Computed values

At the PET-OMAD-S (machine-learned potential) level, NiSi2Ti (P4/nmm, no. 129) shows an elastic stiffness coefficient c44 of 115.2 GPa, a VRH Poisson's ratio of 0.232, a speed of sound (longitudinal, polycrystalline) of 7.075 km/s, a transverse acoustic velocity v_T in polycrystalline form of 4.181 km/s and a θ_D from the mean sound velocity of 586.0 K. At the optB88-vdW level, S4SnW (R3m, no. 160) shows a formation energy from the elements of -0.63 eV/atom. According to PBEsol, As2C2TaTi3 (P3m1, no. 156) has a G_H of 94.87 GPa, a VRH-averaged elastic modulus E of 244.8 GPa, an elastic stiffness coefficient c11 of 266.1 GPa, an elastic stiffness coefficient c12 of 159.1 GPa, an elastic stiffness coefficient c13 of 145.4 GPa and an elastic stiffness coefficient c33 of 323.5 GPa. According to vdW-DF3-opt2, TiTe2 (P63/mmc) (remark: without LO-TO splitting) has a maximum zone-center phonon frequency (no LO-TO splitting) of 269 cm-1. According to SevenNet-0 (machine-learned potential), Hf2Nb2NiPd (P4mm) has an average volume per atom of 17.7 A^3/atom. According to TM, PbPt4 (I4/m, no. 87) has an average volume per atom of 16.5 A^3/atom. At the LDA (VWN) level, Fe6SiGe2 (P-62m) shows a density of states within about 0.2 eV of the Fermi energy of 0.738 states/eV per atom, a spin polarization P close to the Fermi level of -57.56 % and a largest local spin magnetic moment μ_spin of 2.200 Bohr magnetons. At the r2SCAN level, ZrRh3B (Pm-3m) shows a unit cell dimension a of 4.110 angstrom, a D_calc of 9.824 g/cc and a mean NN distance of 2.225 angstrom. When it is measured, a = 4.094 Å (polycrystal). At the PBEsol level, AuOSY (Cmme, no. 67) shows a θ_D from the mean sound velocity of 280.6 K. According to HSE06, AgCuNi2O4 (P-6m2, no. 187) has a density of states within about 0.2 eV of the Fermi energy of 0.271 states/eV per atom, a spin polarization P close to the Fermi level of 100 % and a largest local spin magnetic moment μ_spin of 1.311 Bohr magnetons. According to PBEsol, Hf2In (P6_3/mmc, no. 194) has a θ_D from the mean sound velocity of 247.0 K. At the PBEsol level, In2Mg6Pt (P-62m, no. 189) shows an average volume per atom of 20.9 A^3/atom. At the r2SCAN level, Au5In (P-62m, no. 189) shows a bulk modulus of 137 GPa. According to r²SCAN+D3(BJ), NS3Zn (C2/m, no. 12) has a density of states within about 0.2 eV of the Fermi energy of 0.159 states/eV per atom. At the LDA level, In2Ga2SSe3 (Pm) shows a formation energy from the elements of -0.55 eV/atom. According to r²SCAN+SOC, AlAsGa4N4 (I-4m2, no. 119) (at 20 GPa) has a density of states within about 0.2 eV of the Fermi energy of 0.060 states/eV per atom. At the PBEsol level, CuGeY2 (Amm2, no. 38) shows a transverse acoustic velocity v_T in polycrystalline form of 2.756 km/s and a θ_D from the mean sound velocity of 326.5 K. At the vdW-DF-C09 level, Ag3As2O8Sc (C2/m, no. 12) (at 2 GPa) shows a calculated bandgap energy of 1.05 eV. At the HSE06 level, VNbWC3 (I4mm) shows an elastic stiffness coefficient c33 of 600.5 GPa, an elastic stiffness coefficient c44 of 173.1 GPa, a VRH Poisson's ratio of 0.236, a speed of sound (longitudinal, polycrystalline) of 7.925 km/s, a transverse acoustic velocity v_T in polycrystalline form of 4.657 km/s and a θ_D from the mean sound velocity of 710.8 K. According to HSEsol, PbNb2O6 (lead metaniobate) (C2/m, no. 12) has a lowest optical phonon frequency at Γ (imaginary shown as negative) of 51.38 cm-1. According to PBEsol, Cu2Hg2Sc2TeS5 (P1) (remark: doubtful) has a m_h* (harmonic average over directions) of 1.009 m₀. According to PBEsol, Ga3NPSb (Cm, no. 8) (remark: doubtful: the cell and its end members may not have kept one structure) has a mixing energy relative to Ga3P2Sb and Ga3N2Sb in the Cm structure of 149.5 meV/atom. At the PET-MAD-S 1.6 (machine-learned potential) level, MgRuTe (F-43m) shows a speed of sound (longitudinal, polycrystalline) of 4.415 km/s, a transverse acoustic velocity v_T in polycrystalline form of 2.128 km/s and a θ_D from the mean sound velocity of 262.8 K. At the SevenNet-0 (machine-learned potential) level, BaBi2O4S2 (C2, no. 5) shows a formation energy from the elements of -1.02 eV/atom.